DFT results

Task: estimate the DFT (PBE) result for Pb2HfRuO6 in C2/m, #12.
Answer: formation energy per atom -1.72 eV per atom

Task: estimate the r2SCAN+rVV10 result for TiNbRu2 in Fm-3m.
Answer: formation energy per atom -0.51 eV per atom

Task: estimate the DFT (PBEsol) result for Sr3TiRuO7 in I4mm, #107 (-4.5% equibiaxial strain in (110)).
Answer: V/N 12.0 Å3/atom

Q: What does LAK give for stishovite (SiO2) in P42/mnm?
A: The calculated band gap is 6.24 eV.
Experimentally, SiO2 (P42/mnm) has an optical gap of 8.75 eV (single crystal, 290 K, optical absorption threshold).